Calculated properties

orthorhombic Ti2Ag3 (space group #63); DFT (LDA); net magnetic moment μ: 0.36 μB/atom
ScAgCu2F8 (space group I-4), +3.6% biaxial strain in the (001) plane; DFT-HSE06; maximum site-projected spin moment: 0.846 Bohr magnetons; E(ε) − E(0): 14.23 meV/atom; mean biaxial stress (tension positive): 5.005 GPa
rhombohedral Sc4AgNi2Zn (space group #166); WC (remark: doubtful: it includes the strain energy of another functional's geometry); formation energy from the elements: -0.39 eV/atom
Ca2TiO4 (space group P4122), +1.5% uniaxial strain along [001], other dimensions held; DFT-HSE06; theoretical bandgap energy: 4.91 eV
cubic potassium tantalate, sheared by +0.75% between the [110] and [001] axes; DD-RSH-CAM; theoretical bandgap energy: 4.25 eV [experiment: unstrained KTaO3 (Pm-3m): band gap 3.5 eV (powder, diffuse reflectance)]
monoclinic Y2PdGe (space group #11); MACE-MPA-0 (machine-learned potential); min. optical phonon freq. at Γ (imag. as negative): 66.08 1/cm
trigonal HfSi5C3Ge3 (space group #156); GFN1-xTB (tight binding); density of states within about 0.4 eV of the Fermi energy: 0.360 states/eV per atom
trigonal SnGe2SeTe2 (space group #164), biaxial ε∥ = +3%, (11-20) plane; OFR2; density of states within about 0.2 eV of the Fermi energy: 0.032 states/eV per atom
orthorhombic Sc4CSeS2 (space group #74), Imma atomic arrangement with 46% mixed pairs; BEEF-vdW (remark: doubtful: it includes the strain energy of another functional's geometry); formation energy from the elements: -1.55 eV/atom
TiGeO4 (space group I-4); DFT-r2SCAN; B0: 11 GPa
triclinic C8H6F3NO (space group #2), P = 1.5 GPa; HSE06+D3(BJ); average volume per atom: 9.1 Å³/atom [experiment: C8H6F3NO (P-1) at ambient pressure: volume 10.30 Å³/atom (150 K, diffraction)]
tetragonal CuAgHgSiS4 (space group #82); PET-OMat-S+D3(BJ) (machine-learned potential); formation energy from the elements: -0.43 eV/atom
Zn5HgSe3Te3 (space group P3m1), at 1 GPa; DFT (LDA); theoretical smallest valence-to-conduction band gap at the same k-point: 0.220 eV
tetragonal MnFeIr2Co2Ga2 (space group #115); DFT-PBEsol; average volume per atom: 12.5 Å³/atom
Ga4As3N (space group Pm-3m); MS-B86bl; formation energy from the elements: 0.34 eV/atom
rhombohedral Na2TaBiSe6 (space group #148); v2-sregTM; theoretical bandgap energy: 0.00 eV
cubic LiFe3C (space group #221); DFT-PBEsol; elastic modulus C44: 66.50 GPa; maximum site-projected spin moment: 1.749 Bohr magnetons; Poisson's ratio νH in the Hill approximation: 0.301; polycrystalline longitudinal sound velocity: 7.271 km/s; speed of sound (shear waves, polycrystal): 3.877 km/s; Debye temperature ΘD from the average sound velocity: 590.6 K
trigonal Co8PtIr (space group #156); mTASK; theoretical bandgap energy: 0.00 eV
orthorhombic V3Hf4Ga (space group #47); HISS; theoretical bandgap energy: 0.00 eV
cubic NbCoSi (space group #216), with the lattice vectors of MoCoSi; DFT (LDA); maximum site-projected spin moment: 0.000 Bohr magnetons
tetragonal CsMg2Cd2As3 (space group #99); PET-MAD-S 1.6+D3(BJ) (machine-learned potential) (remark: without LO-TO splitting); maximum zone-center phonon frequency (no LO-TO splitting): 303 1/cm
GdPdAl (space group Pnma); v2-sregTM; theoretical bandgap energy: 0.00 eV
orthorhombic AlMo5 (space group #65); DFT-HSE06; theoretical bandgap energy: 0.00 eV
hexagonal AuSbO2 (space group #194); optPBE-vdW; formation energy from the elements: -0.76 eV/atom